Calculations on corundum-type Ti2O3 with revPBE yield a unit-cell parameter a of 5.135 angstrom and a cell length c of 14.063 angstrom. Measurements on Ti2O3 (R-3c) find a = 5.172, c = 13.68 Å.
Calculations on orthorhombic BiPS4 in Ibca, #73 with MS2 yield a unit-cell parameter a of 11.152 angstrom, a length of lattice vector b of 10.711 angstrom and a cell length c of 19.669 angstrom. In the lab, it shows a = 10.601, b = 11.112, c = 19.661 Å (diffraction, on the paper's own axes).